## Zr2Pt3Al (R-3m)
WC results
calculated band gap: 0.0 eV

## HfCu2 (P6/mmm), +2.25% biaxial strain in (0001), no Poisson relaxation
HSE06 results
calculated band gap: 0.0 eV

## C2CuN2S2 (P2_1/c)
HSE06+D3(BJ) results
calculated band gap: 1.9 eV
measured: C2CuN2S2 (triclinic chain structure, P-1): band gap = 1.3 eV (powder, diffuse reflectance)

## LiK2AgO2 (I4/mmm)
HSE12s results
calculated band gap: 3.2 eV

## Hf4PtPd (P4/mmm), uniaxially strained by +2.4% along [001]
HSE06 results
calculated band gap: 0.0 eV

## FeCu3Si6N6 (P-31m)
PBEsol results
calculated band gap: 0.0 eV

## ordered In0.25Al0.75N (Amm2), uniaxially strained by -0.8% along [100]
HSE06 results
calculated band gap: 3.1 eV

## Ga4C3 (R-3m)
r²SCAN0 results
calculated band gap: 2.1 eV

## PdCuAsO (P4/nmm)
OFR2 results
calculated band gap: 0.0 eV

## ordered Ga0.5Al0.5N (P3m1)
LC-ωPBE results
calculated band gap: 9.6 eV

## ordered In0.5GaAl0.5NSb (Pm)
HSE06 results
calculated band gap: 0.0 eV

## YInO3 (Pna2_1), cell parameters taken from BiInO3
HSE06 results
calculated band gap: 3.6 eV
measured: unstrained YInO3 (P63cm): band gap = 3.8 eV (powder, diffuse reflectance edge)

## NiSi2 (Fm-3m)
HSE06 results
calculated band gap: 0.0 eV

## TlTaF6 (Fm-3m)
LDA results
calculated band gap: 4.7 eV

## RbCrS2 (R3m), +1% biaxial strain in the (10-10) plane
HSE06 results
calculated band gap: 2.4 eV

## MgYLa2O (P4/mmm)
HSEsol results
calculated band gap: 0.0 eV